Calculated properties

r²SCAN+U run on NaUOsO₆ (P2₁) finished: maximum on-site magnetic moment = 1.16 Bohr magnetons, magnetization = 0.00 T, E(lowest non-FM order) − E(FM) = -85.4 meV per magnetic atom
HSE06 run on RbBi2BrF6 (P-3m1) finished: calculated band gap Eg = 5.17 eV
r2SCAN run on Tc2AlSi (Fm-3m) finished: atomic volume = 13.2 Å3/atom
r2SCAN run on CuGaI₄ (I4̄) finished: bulk modulus = 9 GPa
r²SCAN+U run on LaCeFe2O6 (Pmc21) finished: enthalpy of formation = -2.83 eV/atom
r2SCAN run on Sr₂ZrGeO₆ (Fm3̄m) finished: enthalpy of formation = -3.05 eV/atom
r²SCANh run on ordered Mg₀.₇₅Zn₀.₂₅Se (P4̄3m) finished: calculated band gap Eg = 3.38 eV
r²SCAN+U run on MgWTcO₆ (P4̄2₁m) finished: magnetic moment = 0.00 μB/atom
r²SCAN+U run on NaBe₂CrO₄ (R3̄m) finished: magnetic moment = 0.00 μB/atom
HSEsol run on vacancy-ordered double perovskite rubidium hexabromopalladate(IV) (Fm3̄m) finished: atomic volume = 30.9 Å3/atom; vs experiment: volume = 27.94 Å³/atom (diffraction)
HSE06 run on MnS (manganous sulfide) (P6₃mc) finished: maximum on-site magnetic moment = 4.31 Bohr magnetons, magnetization = 0.00 T, E(lowest non-FM order) − E(FM) = -110 meV per magnetic atom; vs experiment: ordered moment = 5 μB (wurtzite, for Mn)
r²SCAN+rVV10 run on CsRbPd₂F₆ (P6₃/mmc) finished: maximum on-site magnetic moment = 1.27 Bohr magnetons, magnetization = 0.00 T, E(lowest non-FM order) − E(FM) = -209 meV per magnetic atom